DFT results

revPBE gives manganese orthosilicate (Pnma) an a-axis length of 10.767 Å, a cell length b of 6.345 Å and a unit-cell parameter c of 4.965 Å. In the lab, it shows a = 10.601 Å (polycrystal, X-ray diffraction, on the paper's own axes).